{"compound": "(1 1 0)-oriented Ag2LaMg surface", "space_group": "Fm-3m", "system": "5.0 Å thick film", "method": "PBEsol", "E_vac − E_F [eV]": 2.82}
{"compound": "antifluorite Mg2Sn", "space_group": "Fm-3m", "system": "(110) surface, 7.1 Å film", "method": "r2SCAN", "E_vac − E_F [eV]": 4.14}
{"compound": "(1 0 0)-oriented NbW surface", "space_group": "Cmmm", "system": "8.0 Å thick film", "method": "PBE", "E_vac − E_F [eV]": 3.81}
{"compound": "TiSi", "space_group": "Cmmm", "system": "(100) surface, 5.4 Å film", "method": "LDA", "E_vac − E_F [eV]": 4.18}
{"compound": "Bi2NbSe8Ta", "system": "2D sheet", "method": "PBE", "E_vac − E_F [eV]": 5.44}
{"compound": "(1 0 0)-oriented GeSi3Ti2 surface", "space_group": "C2", "system": "4.2 Å thick film", "method": "PBE", "E_vac − E_F [eV]": 4.23}
{"compound": "AlGe2SnY2", "system": "(100)-cut slab, approximately 10 Å thick, indexed in the ordered unit cell, with La on the outermost Y sites", "method": "LDA", "E_vac − E_F [eV]": 2.80}
{"compound": "Mn3Sn", "system": "(0001)-cut slab, thickness of about 8 Å, with substitution of the outermost Mn by Ti", "method": "r2SCAN", "remark": "doubtful", "E_vac − E_F [eV]": 4.45}
{"compound": "orthorhombic TiNiSi", "space_group": "Pnma", "system": "(100) surface, 12.2 Å film", "method": "PBEsol", "E_vac − E_F [eV]": 4.77}
{"compound": "NiAl (nickel monoaluminide)", "space_group": "R-3m", "system": "(11-20) facet, 4.1 Å thick film", "method": "r2SCAN", "E_vac − E_F [eV]": 4.38, "measured": "NiAl (CsCl structure (B2), Pm-3m): work function = 4.81 eV ((110) face, photoemission low-energy cutoff)"}
{"compound": "HfTiGe2", "space_group": "Amm2", "system": "(010) surface, 7.6 Å film", "method": "MS2", "E_vac − E_F [eV]": 3.90}
{"compound": "NaFeAs", "system": "(100) film, about 8 Å thick (on the ordered crystal's own axes), with Ga for the outermost As", "method": "PBE", "E_vac − E_F [eV]": 3.33}
{"compound": "(1 1 0)-oriented B2CoNi3 surface", "space_group": "Fmm2", "system": "7.3 Å thick film", "method": "PBE", "E_vac − E_F [eV]": 4.81}
{"compound": "VOCl (vanadium(III) oxychloride)", "system": "S substituting for Cl in a sheet, doped with 25% sulfur", "method": "PBEsol", "remark": "doubtful", "E_vac − E_F [eV]": 5.25}
{"compound": "Nb (niobium)", "space_group": "Im-3m", "system": "(1 1 1) facet, 5.6 Å thick film", "method": "LDA", "E_vac − E_F [eV]": 3.92, "measured": "work function = 4.36 eV (bcc, single crystal, (111) face)"}
{"compound": "MnNi2Si", "system": "(110)-cut slab, thickness of about 8 Å, with substitution of the outermost Mn by Fe", "method": "r²SCAN+rVV10", "E_vac − E_F [eV]": 4.79}